First-principles data

Calculations on I4 La2 Te1 (#11) with r²SCAN+D4 (remark: the crystal is unstable) yield a ΔE for I(s) release of 1.63 eV per atom.

With r2SCAN, we obtain for Ca1 Ge1 Zn1 (#194) an E_f of -0.62 eV per atom.

With r2SCAN, we obtain for Co2 Mn1 P2 (#139) an atomic volume of 12.3 Å3/atom.

Calculations on Rb2O (R-3m) with r²SCAN+rVV10 yield an atomic volume of 27.1 Å3/atom. Experiment gives Rb2O (Fm-3m) a volume of 25.52 Å³/atom (diffraction).

Calculations on F6 Ge1 Mn1 (#225) with r²SCAN+U+rVV10 yield an atomic volume of 14.7 Å3/atom.

With r2SCAN, we obtain for Cl1 Cu2 Gd1 O4 (#123) a mass density of 5.42 g/cm3, a decomposition energy (negative if stable) of 243 meV atom⁻¹, an energy of cohesion of 4.49 eV per atom and an electronic density of states at the Fermi level N(E_F) of 0.50 per eV per atom.

Calculations on O6 Sb1 Sr2 Y1 (#14) with r²SCANh yield a calculated min. direct gap of 5.82 eV, a bandgap calculated with spin–orbit coupling (SOC) of 5.78 eV, a mass density of 5.74 g/cm3 and a decomposition energy (negative if stable) of -74 meV atom⁻¹.

Calculations on Pr5Fe2B6 (R-3m) with PBE yield a mass density of 6.75 g/cm3, a decomposition energy (negative if stable) of 0 meV atom⁻¹ and an electronic density of states at the Fermi level N(E_F) of 0.61 per eV per atom.

Calculations on Tl4BaSnTe4 (R-3m) with r²SCAN+rVV10 yield an E_f of -0.64 eV per atom.

With r²SCAN+rVV10 with independent particles and HSE06's gap, at long wavelengths, we obtain for Al1 Lu1 Se3 (#62) (gap: HSE06, wavelength: 589, thickness: 500) an index of refraction n(λ → ∞) at the independent-particle level of 2.35 and an independent-particle birefringence Δn in the long-wavelength limit of 0.070.

Calculations on Co1 Ir2 Rh2 (#139) with r2SCAN (remark: the magnetic order is undecided) yield a net magnetization of 0.42 μ_B/atom.

Calculations on As1 Mn1 Sb1 Sr1 (#62) with r2SCAN yield a mass density of 5.45 g/cm3, an energy of cohesion of 3.49 eV per atom and an electronic density of states at the Fermi level N(E_F) of 0.021 per eV per atom.

With PBE, we obtain for Rb1 Sb1 Zn1 (#187) a net magnetization of 0.00 μ_B/atom.

With PBE, we obtain for SrPS3 (P21/c) an atomic volume of 24.8 Å3/atom.

Calculations on Be2(BH4)F3 (P-1) with r²SCAN+rVV10 yield an E_f of -1.62 eV per atom.

Calculations on K1 N2 Re1 (#194) with HSE06 yield a calculated bandgap of 0.33 eV.

With r²SCANh, we obtain for Li4Cu2Se3 (Imm2) an atomic volume of 16.8 Å3/atom.

Calculations on Cl4 Nb1 O4 Re1 (#8) with HSE06+D3 yield a calculated min. direct gap of 2.94 eV and a mass density of 3.93 g/cm3.

With r2SCAN, we obtain for MnSn3Se4 (R3) a mass density of 5.55 g/cm3, a decomposition energy (negative if stable) of 150 meV atom⁻¹ and an energy of cohesion of 3.32 eV per atom.

Calculations on rubidium copper trichloride (#62) with r2SCAN (remark: the magnetic order is undecided) yield a maximum on-site magnetic moment of 0.59 μB, a magnetic polarization J of 0.09 T and an energy advantage of parallel spin alignment over the best alternative arrangement of 2 meV per magnetic atom.

With r²SCAN+rVV10, we obtain for Ba1 Br4 Cr1 (#140) an E_f of -1.71 eV per atom.

Calculations on Sc2Ni3As (P63/mmc) with PBE yield an atomic volume of 14.3 Å3/atom.

Calculations on In1 Na3 O5 Th1 (#8) (compare: mixture) with PBE yield an equilibrium volume V_0 (GGA-PBE) of 14.24 Å3/atom and an energy of formation calculated with the PBE functional of -2.156 eV per atom.

With r2SCAN, we obtain for YRhIr (Imma) a calculated bandgap of 0.00 eV.